DFT results

Compound	Space group	Functional	Remark	Mean atomic volume [Å³/atom]	lab value
orthorhombic SrPd2SnAs	Fmm2	GGA-PBEsol	-	21	-
monoclinic Sr2Ta2O7	C2/m	GGA-PBEsol	-	18	Sr2Ta2O7 (Cmc21): volume = 13.84 Å³/atom (diffraction)
tetragonal NiAg6Zn	P4/mmm	GGA-PBEsol	-	15	-
tetragonal VP	I41md	CHGNet 0.3.0 (machine-learned potential)	-	13	VP (P63/mmc): volume = 13.62 Å³/atom (diffraction)
monoclinic ordered GaP0.5Sb0.5	C2/m	GGA-PBEsol	-	20	-
B20 MnSi	-	GGA-PBEsol	-	11	volume = 11.82 Å³/atom (diffraction)
trigonal Ta5Mo	P-3m1	r²SCAN	-	18	-
tetragonal Nb2VAu	P4/mmm	r²SCAN	-	17	-
Sc3Ir2Ni	P4/mmm	vdW-DF-cx	-	16	-
BaCuBiSe3	P21/m	MACE-MPA-0+D3(BJ) (machine-learned potential)	-	28	-
tetragonal TiTa4W5	P4/mmm	PET-OMAD-S (machine-learned potential)	-	16	-
KTlSe3	Cmc21	r²SCAN	-	30	-
orthorhombic Hf4V4SiGe3	Amm2	GGA-PBEsol	doubtful: it relaxed to a cell whose proportions differ from the given one's by over 8%	16	-
Sc2InAl2N5	Imm2	HSE	-	10	-
orthorhombic CaMgZn2Se4	Amm2	GGA-PBEsol	-	27	-
cubic SnHg3S4	P-43m	HSE	-	28	-
tetragonal CaRu2BSn2	P4/mmm	DFT-LDA	-	18	-
triclinic BiSe2	P-1	r2SCAN+D3(BJ)	-	29	-
monoclinic Co5NiAl6	P2/m	SG4	-	11	-
orthorhombic BaCaCdPAs	Cmc21	r²SCAN	-	28	-
tetragonal AlIn2GaAs4	P-42m	r²SCAN	-	26	-
LaYSc2Cu4O8	C2/m	r²SCAN	-	15	-
Y2Ag2Ga3	C2/m	PET-MAD-S 1.6 (machine-learned potential)	-	20	-
monoclinic Tl2Te3	C2/c	MACE-MPA-0 (machine-learned potential)	-	35	Tl2Te3 (Cc): volume = 32.91 Å³/atom (diffraction)
HfZrVTe2Se4	P1	r2SCAN+D3(BJ)	-	26	-
orthorhombic La6PtZn5	Cmmm	GGA-PBEsol	-	25	-
cubic ScZr3O	Pm-3m	GGA-PBEsol	-	18	-
orthorhombic Ti3VC3	Cmcm	r²SCAN	-	11	-
Cd2ZnSSe2	Cmc21	SevenNet-0 (machine-learned potential)	-	26	-
hexagonal Ir3Rh	P63/mmc	r²SCAN	-	14	-
orthorhombic Ti2NbMo3	Amm2	GGA-PBEsol	-	16	-
tetragonal AlZrSe	P4/nmm	GGA-PBEsol	-	20	-